r2SCAN+U run on β-CrSr2O4 (Pna2_1, no. 33) finished: volume = 14.7 Å³/atom; vs experimental value: volume 14.80 Å³/atom (diffraction)
r2SCAN+rVV10 run on Rb4IBr3 (I4/mmm) finished: field gradient Vzz (I) = 1.25 ×10²¹ V/m², field gradient's asymmetry (I) = 0.00, quadrupole coupling size (I) = 20.7 MHz, highest NQR line (I) = 6.21 MHz
r2SCAN run on Al3NbZr4 (P4/mmm, no. 123) finished: states at the Fermi level per eV per atom of its element (Zr 4d) = 0.53, states at the Fermi level per eV per atom of its element (Nb 4d) = 0.60, states at the Fermi level per eV per atom of its element (Al 3p) = 0.079
r2SCAN run on BiLiB2O5 (C2/c, no. 15) finished: energy above hull = 53 meV/atom, cohesive energy = 5.57 eV/atom, density = 4.91 g/cm³, formation energy with spin-orbit coupling = -2.135 eV/atom
r2SCAN + SOC run on Bi2Ba4O9 (P-1, no. 2) finished: valence spin splitting = 0.00 meV, valence spin splitting coefficient α = 0.00 eV Å, conduction spin splitting = 0.00 meV, conduction spin splitting coefficient α = 0.00 eV Å
r2SCAN run on SrCaAgSi3 (Fmmm) finished: mean Bader charge (Sr) = 1.37 e, mean Bader charge (Ca) = 1.44 e, mean Bader charge (Ag) = -0.77 e, mean Bader charge (Si) = -0.68 e
r2SCAN run on MoRu2Zn (P4/mmm) finished: electrons per atom (filled shells, Mo 4d) = 5.0, band centre from the Fermi level (filled shells, Mo 4d) = -3.64 eV, electrons per atom (filled shells, Ru 4d) = 7.4, band centre from the Fermi level (filled shells, Ru 4d) = -2.85 eV, electrons per atom (filled shells, Zn 3d) = 10, band centre from the Fermi level (filled shells, Zn 3d) = -7.25 eV
r2SCAN+rVV10 run on HgPdSe2 (C2/m) finished: calculated least direct gap = 1.15 eV, calculated band gap with spin-orbit coupling = 0.60 eV
r2SCAN run on ZnIr5 (P4/mmm, no. 123) finished: states at the Fermi level = 0.90 per eV per atom
r2SCAN+rVV10 run on Ba2RhSbN (P4/mmm) finished: states at the Fermi level per eV per atom of its element (Ba 5d) = 0.14, states at the Fermi level per eV per atom of its element (Rh 4d) = 0.55, states at the Fermi level per eV per atom of its element (Sb 5s) = 0.016, states at the Fermi level per eV per atom of its element (Sb 5p) = 0.62, states at the Fermi level per eV per atom of its element (N 2p) = 0.32
r2SCAN run on In3AgMg4Ba2 (P-4m2, no. 115) finished: states at the Fermi level per eV per atom of its element (Ba 5d) = 0.67, states at the Fermi level per eV per atom of its element (Ag 4d) = 0.030, states at the Fermi level per eV per atom of its element (In 5s) = 0.035, states at the Fermi level per eV per atom of its element (In 5p) = 0.86
r2SCAN run on Ir2V2Y (I4/mmm, no. 139) finished: states at the Fermi level = 0.50 per eV per atom
r2SCAN+rVV10 run on Mo6ZnTe6 (C2, no. 5) finished: mean Bader charge (Zn) = 0.56 e, mean Bader charge (Mo) = 0.46 e, mean Bader charge (Te) = -0.55 e
r2SCAN run on BiPt2Zr2 (P4/mbm, no. 127) finished: mean Bader charge (Zr) = 1.75 e, mean Bader charge (Pt) = -1.65 e, mean Bader charge (Bi) = -0.20 e
r2SCAN run on AuPd6Mn2 (Fmmm, no. 69) (remark: metallic, and in good metals electrons carry most of the heat) finished: bulk over shear modulus = 3.11, longitudinal sound speed = 4.45 km/s, transverse sound speed = 2.11 km/s, mean sound speed = 2.38 km/s, Debye temperature = 286 K, minimum lattice thermal conductivity = 0.79 W/(m K)
r2SCAN+U run on Dy2NiMnO6 (P21/c) finished: mean Bader basin volume (Dy) = 12.7 Å³, mean Bader basin volume (Ni) = 8.2 Å³, mean Bader basin volume (Mn) = 6.5 Å³, mean Bader basin volume (O) = 11.3 Å³